Calculated properties

Calculations on Mg₃Zn₄O₇ (space group R3m, rhombohedral) (R3m atomic arrangement with 29% mixed pairs) with PBEsol yield a lattice parameter along the a axis of 3.231 angstrom, a lattice parameter c of 55.12 angstrom, a D_calc of 4.462 g/cm3 and an average distance from each atom to its closest neighbor of 1.972 angstrom. Calculations on Sc2AlBi3 (space group P-6m2) (on the lattice of Sc2AlSb3) with PBEsol yield a density of electronic states g(E) within roughly 0.2 eV on either side of the Fermi level of 0.316 states/eV per atom. With PBE, we obtain for Fe₃Ni₃Cd₂C₂ (space group P4mm, tetragonal) a D_calc of 8.418 g/cm3, an average distance from each atom to its closest neighbor of 2.089 angstrom, a lattice parameter along the a axis of 3.887 angstrom, a lattice parameter c of 7.735 angstrom and a mean bond length between the Fe site and its 2 nearest neighbours of 1.940 angstrom. With PBE, we obtain for Fe2PtNi5 (space group Pmmm) (-1% biaxial strain in the (001) plane) a density of electronic states g(E) within roughly 0.2 eV on either side of the Fermi level of 0.820 states/eV per atom, a near-EF spin polarization of -58.08 %, a maximum atom-resolved spin moment of 2.956 μB, an energy relative to the unstrained structure of 2.106 meV per atom and a half-trace of the in-plane stress tensor (compression negative) of -2.754 GPa. With PET-OMAD-S (machine-learned potential), we obtain for PdAuSb₈ (space group C222, orthorhombic) a ΔHf of 0.0 eV per atom. With LDA, we obtain for ScGe₂SbTe₅ (space group P3m1, trigonal) a ΔHf of -0.4 eV per atom. With HSEsol, we obtain for Nb3VO8 (space group Cmmm) a calculated Eg of 0.0 eV. With PET-OMAD-S (machine-learned potential), we obtain for Cr3O (space group P-31c) (remark: without LO-TO splitting) a highest optical phonon frequency at Γ of 494 cm^-1. With PBEsol, we obtain for NaAgH₂O₂ (space group P2₁2₁2, orthorhombic) (uniaxial [100] strain of +1%) an energy relative to the unstrained structure of 0.091 meV per atom and a uniaxial normal stress (compression negative) of 0.423 GPa. With PBE, we obtain for Ti₂RhAl (space group P4/mmm, tetragonal) a density of electronic states g(E) within roughly 0.2 eV on either side of the Fermi level of 1.101 states/eV per atom, an average electron speed at the Fermi level of 2.824 10⁵ m/s, a direction-averaged ωp of 4.237 eV, an intraband plasma energy for polarisation parallel to the basal plane of 4.525 eV, an intraband plasma energy for polarisation parallel to the c axis of 3.591 eV and a product of resistivity and electron mean free path, averaged over directions of 9.009 10⁻¹⁶ Ω m². With PET-MAD-S 1.6 (machine-learned potential), we obtain for InGaTeSe (space group P2/m) (+0.8% uniaxial strain along [001]) an energy relative to the unstrained structure of 0.228 meV per atom and a uniaxial normal stress (compression negative) of 0.358 GPa. Calculations on Co15Al4 (space group P4/mmm) with MEAM (force field) yield a volume of 12 Å3/atom. In experiments on unstrained HgO (Imm2), the volume is 16.13 Å³/atom (diffraction). With PBEsol+D3(BJ)-ATM, we obtain for hexagonal HgO (uniaxial [11̄00] strain of +1.5%) a volume of 16 Å3/atom. Calculations on a nanosheet of BiSb₃Te₆ (isotropic in-plane strain of +3%) with PBE yield an EA of 4.8 eV. Measurements on WN (P-6m2) find a = 2.893, c = 2.826 Å (simple hexagonal, 298 K) and a density of 15940 kg/m³ (hexagonal). With PBE, we obtain for hexagonal WN (space group P6̄m2, hexagonal) a lattice parameter along the a axis of 2.871 angstrom, a lattice parameter c of 2.907 angstrom, a D_calc of 15.83 g/cm3 and an average distance from each atom to its closest neighbor of 2.205 angstrom. With PET-OMat-S (machine-learned potential), we obtain for ScAl (space group Fd3̄m, cubic) a volume of 20 Å3/atom. Calculations on InGa₅P₆ (space group Cm, monoclinic) with PBE yield a hole conductivity effective mass (directional harmonic mean) of 0.212 m0. With LDA, we obtain for In3GaSe3S (space group P3m1) (-1.5% biaxial strain in the (0001) plane) an energy relative to the unstrained structure of 3.551 meV per atom and a half-trace of the in-plane stress tensor (compression negative) of -1.473 GPa. In the lab, KTa0.5Nb0.5O3 (alloy) shows a refractive index of 2.275 (film, at 488 nm). Calculations on K₂TaNbO₆ (space group Fm3̄m, cubic) with PBEsol yield an average ε∞ of 5.930, a directionally averaged long-wavelength refractive index of 2.435 and a signed birefringence (nε − nω) of 0.000. Experiment gives Sn (I41/amd) a bulk modulus of 54.2 GPa. With revPBE, we obtain for lonsdaleite-type Sn a bulk elastic modulus of 34 GPa. With MACE-MPA-0 (machine-learned potential), we obtain for SiHfCN (space group P4/mmm, tetragonal) (remark: without LO-TO splitting) a highest optical phonon frequency at Γ of 569 cm^-1. With PBEsol, we obtain for PdCoSe₂ (space group R3̄m, rhombohedral) a volume of 18 Å3/atom. With PBE, we obtain for a sheet of BN (+2.25% biaxial strain in its plane) a frequency of the lowest Γ-point optical mode (negative values denote imaginary frequencies) of 805.5 cm^-1. Measurements on SnS2 (P-3m1) find a band gap of 2.1 eV (n-type). Calculations on SnS₂ (space group I4̄2d, tetragonal) with PBE0 yield a calculated Eg of 3.3 eV.